{"compound": "chalcopyrite copper gallium ditelluride", "space_group": "#122", "system": "neutral Ga self-interstitial, 32-atom simulation cell", "method": "DFT (r2SCAN)", "calculated maximum gap around the Fermi energy [eV]": 0.471, "calculated HOMO-LUMO gap [eV]": 0.000, "lab value": "undoped CuGaTe2 (I-42d): band gap = 1.24 eV (at about 300 K)"}
{"compound": "sanmartinite (zinc tungsten oxide)", "method": "hybrid DFT (HSE06)", "calculated maximum gap around the Fermi energy [eV]": 4.525, "calculated HOMO-LUMO gap [eV]": 4.525}
{"compound": "K2HgGeSe4", "space_group": "I-42m", "method": "hybrid DFT (HSE06)", "volume [Å3/atom]": 28.6}
{"compound": "CaNbRh2", "space_group": "P4/mmm", "method": "SCAN+rVV10", "near-Fermi-level density of states (DOS, window half-width ≈ 0.2 eV) [states/eV per atom]": 0.686, "mean magnitude of the group velocity on the Fermi surface [10⁵ m/s]": 3.003}
{"compound": "Al3 Hf2 Ru1", "space_group": "#194", "method": "DFT (PBEsol)", "near-Fermi-level density of states (DOS, window half-width ≈ 0.4 eV) [states/eV per atom]": 0.759, "Hill shear modulus [GPa]": 93.40, "VRH Young's modulus [GPa]": 233.1, "elastic constant C11 [GPa]": 258.7, "elastic constant C12 [GPa]": 98.27, "elastic constant C13 [GPa]": 96.30}
{"compound": "Ir1 Ru3", "space_group": "#44", "system": "(100) facet, 4.1 Å thick film", "method": "DFT-LDA", "near-Fermi-level density of states (DOS, window half-width ≈ 0.2 eV) [states/eV per atom]": 1.772}
{"compound": "O5 Ta1 V1", "space_group": "#26", "system": "neutral vanadium on the Ta site, 28-atom simulation cell", "method": "DSH", "calculated maximum gap around the Fermi energy [eV]": 3.805, "calculated HOMO-LUMO gap [eV]": 3.805}
{"compound": "B3 C5 Ce1 U3", "space_group": "#25", "method": "MS-B86bl", "remark": "doubtful: it includes the strain energy of another functional's geometry", "ΔH_mix relative to U4B3C5 (Pmm2) and Ce4B3C5 (Pmm2) [meV/atom]": 15.35}
{"compound": "Au1 La1 S2", "space_group": "#7", "method": "GW (G0W0 from r2SCAN)", "calculated maximum gap around the Fermi energy [eV]": 2.709, "calculated HOMO-LUMO gap [eV]": 2.709}
{"compound": "Bi1 Ge1 Sc1 Te4", "space_group": "#160", "method": "vdW-DF2", "remark": "doubtful", "average electron effective mass [m_e]": 0.68}
{"compound": "ordered WS1.5Se0.5", "space_group": "#7", "system": "neutral S on the W site (next to 4 S and 2 Se), 48-atom simulation cell", "method": "r2SCAN+D3(BJ)-ATM", "calculated maximum gap around the Fermi energy [eV]": 0.436, "calculated HOMO-LUMO gap [eV]": 0.436}
{"compound": "Ba1 Co2 Ga9", "space_group": "#191", "system": "neutral vacant Ga site (2-fold site), 24-atom simulation cell", "method": "SG4", "near-Fermi-level density of states (DOS, window half-width ≈ 0.4 eV) [states/eV per atom]": 0.427}
{"compound": "Al9 Nb1 Ti2", "space_group": "#71", "method": "DFT (r2SCAN)", "cell length a [angstrom]": 3.821, "cell length b [angstrom]": 8.587, "lattice parameter c [angstrom]": 11.47}
{"compound": "B1 Ca1 N1 Ru1", "space_group": "#129", "system": "P on the N site, substitution level 1/8", "method": "DFT-LDA", "remark": "doubtful: it includes the strain energy of another functional's geometry", "ΔE_sub [eV]": 0.38}
{"compound": "C4 Hf3 Nb1", "space_group": "#65", "system": "neutral vacant Hf site (site 1 of 2), 32-atom simulation cell", "method": "r2SCAN+SOC", "remark": "doubtful: the cell's symmetry or starting geometry may have kept it from a lower structure", "near-Fermi-level density of states (DOS, window half-width ≈ 0.4 eV) [states/eV per atom]": 0.207}
{"compound": "BeZn4Se3Te2", "space_group": "Imm2", "system": "Al substituting for Zn (site 2 of 4), 1 in 12", "method": "hybrid DFT (HSE06)", "calculated maximum gap around the Fermi energy [eV]": 1.908, "calculated HOMO-LUMO gap [eV]": 0.000}
{"compound": "As1 B2 Nb4 Sn1", "space_group": "#187", "method": "hybrid DFT (HSE06)", "remark": "doubtful: it includes the strain energy of another functional's geometry", "E_f [eV atom⁻¹]": -0.71}
{"compound": "Al2 Sr1", "space_group": "#191", "system": "(11-20) facet, 9.3 Å thick film", "method": "PET-OMat-S (machine-learned potential)", "γ_surf [J m⁻²]": 0.95}
{"compound": "Ag1 Cl6 Rb2 Rh1", "space_group": "#225", "method": "DFT (PBEsol)", "directionally averaged hole effective mass (harmonic mean) [m_e]": 2.416, "Hill shear modulus [GPa]": 14.93, "VRH Young's modulus [GPa]": 39.85, "elastic constant C11 [GPa]": 65.94, "elastic constant C12 [GPa]": 27.21}
{"compound": "As1 Bi3 Se3", "space_group": "#11", "method": "r2SCAN+D4", "average electron effective mass [m_e]": 0.25}
{"compound": "Hf3ZrTiSe10", "system": "Sb substituting for Se (site 2 of 10) in a sheet, 1 in 20", "method": "hybrid DFT (HSE06)", "remark": "doubtful: a missing or small moment may come from starting with too little spin, or none", "calculated maximum gap around the Fermi energy [eV]": 0.294, "calculated HOMO-LUMO gap [eV]": 0.000}
{"compound": "TaGaOCl4", "space_group": "C2", "system": "sheet, 1 layer", "method": "HISS+SOC", "average electron effective mass [m_e]": 0.74}
{"compound": "CaY2Zn2", "space_group": "P4/mbm", "system": "(100) surface, 12.3 Å film", "method": "DFT (PBEsol)", "near-Fermi-level density of states (DOS, window half-width ≈ 0.2 eV) [states/eV per atom]": 1.112}
{"compound": "FeCo3B4", "space_group": "Pm", "system": "Cu substituting for Co (site 1 of 3), 1 in 12", "method": "DFT (r2SCAN)", "near-Fermi-level density of states (DOS, window half-width ≈ 0.4 eV) [states/eV per atom]": 0.369, "spin polarization near the Fermi level [%]": -15.37, "net spin magnetic moment per cell [μ_B]": 3.641, "highest spin magnetic moment among all atomic sites [μ_B]": 1.623}